Computed values

With HSE06, we obtain for LaNdIn2O2 (space group Imma) a total magnetic moment per atom of 0.52 Bohr magnetons per atom.

With PBEsol, we obtain for SrPdIn (space group P-6m2) a cell volume per atom of 26.4 A^3/atom.

Calculations on HgCd2Zn3Te6 (space group No. 156) with rVV10 yield a cell volume per atom of 33.3 A^3/atom.

Calculations on Cs2Pt3Te4 (space group No. 69) with HSE06 yield a computed lowest direct bandgap of 1.976 eV.

Calculations on LaCu4In (space group F-43m) (+2% biaxial strain in the (001) plane) with vdW-DF3-opt1 yield a cell volume per atom of 16.5 A^3/atom.

With r2SCAN+SOC, we obtain for Zr2NbC2 (space group No. 15) a cell volume per atom of 14.9 A^3/atom.

With HSE06, we obtain for CaSn3O4 (space group No. 190) a density of 5.527 g cm⁻³, a mean distance to the closest neighbouring atom of 2.147 angstrom, a cell length a of 7.350 angstrom, a length of lattice vector c of 5.910 angstrom and an average distance from the Ca site to its 8 nearest neighbors of 2.764 angstrom.

Calculations on NbPd2 (space group No. 71) (under an applied pressure of 6 GPa) with HSE06 yield an electronic DOS in a window of about ±0.2 eV centered on the Fermi energy of 0.472 states/eV per atom and an average Fermi velocity of 6.976 10⁵ m/s.

With HISS, we obtain for Mg6LaHf (space group No. 123) an electronic DOS in a window of about ±0.2 eV centered on the Fermi energy of 0.444 states/eV per atom.

With HSE06, we obtain for Zr2WAu (space group No. 225) a cell volume per atom of 19.0 A^3/atom.

Calculations on TaIrCoAl (space group No. 160) with HISS yield a cell volume per atom of 14.3 A^3/atom.

Calculations on CdPbF6 (space group No. 148) (+3% equibiaxial strain in (0001)) with LDA yield a computed lowest direct bandgap of 2.316 eV.

Calculations on Si7C (space group No. 25) (-2.4% [100] uniaxial strain) with HSE06 yield an E(ε) − E(0) of 4.732 meV atom⁻¹ and an axial stress under uniaxial loading (tensile positive) of -3.739 GPa.

Calculations on Heusler ScCu2In with LDA yield an electronic DOS in a window of about ±0.2 eV centered on the Fermi energy of 0.352 states/eV per atom and an average Fermi velocity of 6.020 10⁵ m/s.

Calculations on SrZn5 (space group No. 191) with r²SCAN yield a cell length a of 5.477 angstrom, a length of lattice vector c of 4.199 angstrom, a density of 6.311 g cm⁻³, a mean distance to the closest neighbouring atom of 2.717 angstrom and a mean Zn–neighbor distance (6 nearest neighbors) of 2.650 angstrom. Measurements on it find a = 5.549, c = 4.283 Å (D2d).

With SevenNet-0 (machine-learned potential), we obtain for NiCu (space group No. 12) a cell volume per atom of 11.2 A^3/atom.

With r²SCAN, we obtain for RbAuC2 (space group P4/mmm) (-3% uniaxial strain along [001]) an E(ε) − E(0) of 32.00 meV atom⁻¹ and an axial stress under uniaxial loading (tensile positive) of -13.78 GPa.

With HSE06, we obtain for BaSrTe2 (space group P4/mmm) (+1% uniaxial strain along [001]) a computed band-gap energy of 2.42 eV.

Calculations on Hf3ZrGe4Sb4 (space group No. 107) with MS1 yield an electronic DOS in a window of about ±0.4 eV centered on the Fermi energy of 0.336 states/eV per atom.

Calculations on NbRh3Ge2 (space group No. 123) with MS-PBEl yield an electronic DOS in a window of about ±0.2 eV centered on the Fermi energy of 0.803 states/eV per atom.

Calculations on 2H-SiC (+1.2% [1-100] uniaxial strain) with GFN1-xTB (tight binding) yield a cell volume per atom of 11.4 A^3/atom. Experimentally, unstrained SiC (P63mc) has a volume of 10.34 Å³/atom (diffraction).

With PET-OMat-S (machine-learned potential), we obtain for MgZn2WAs4 (space group I-42m) an elastic stiffness c44 of 18.59 GPa, a Poisson's ratio (Voigt–Reuss–Hill average) of 0.363, a polycrystalline longitudinal elastic wave velocity v_l of 3.788 km/s, a speed of sound (shear waves, polycrystal) of 1.758 km/s and a θ_D^el of 202.6 K.

Calculations on Cu3In (space group No. 221) with HSE06 yield an electronic DOS in a window of about ±0.2 eV centered on the Fermi energy of 0.237 states/eV per atom and an average Fermi velocity of 13.93 10⁵ m/s.

With HSE06+D3(BJ), we obtain for MoSbBi (space group No. 139) a computed band-gap energy of 0.00 eV.

Calculations on Sc4GeO8 (space group No. 12) with PBEsol yield an ε(0) of 15.6.

With HSE06, we obtain for SnSiGe3 (space group No. 12) an E_form of 0.05 eV atom⁻¹.

With MACE-MPA-0 (machine-learned potential), we obtain for rock-salt SrO (space group No. 225) an E_form of -2.86 eV atom⁻¹. In experiments on SrO (Fm-3m), the formation enthalpy is -592 kJ/mol (298 K, Kubaschewski thermochemical tables).

Calculations on Sr2MnSnO6 (space group No. 87) (keeping the Sr2TiSnO6 lattice) with r2SCAN+rVV10 yield a maximum site-projected spin moment of 2.664 μB.

With HISS+SOC, we obtain for Cd2Zr3O8 (space group No. 12) a computed lowest direct bandgap of 5.824 eV.

Calculations on Zr2Ti (space group No. 139) with PBEsol yield a density of 6.324 g cm⁻³, a mean distance to the closest neighbouring atom of 2.950 angstrom, a cell length a of 3.604 angstrom, a length of lattice vector c of 9.311 angstrom and an average distance from the Ti site to its 8 nearest neighbors of 2.950 angstrom.

Calculations on LiYBr4 (space group No. 12) with LDA yield a computed band-gap energy of 2.94 eV.

With PBEsol, we obtain for SrCa2NAs (space group P4/mmm) an E_form of -1.07 eV atom⁻¹.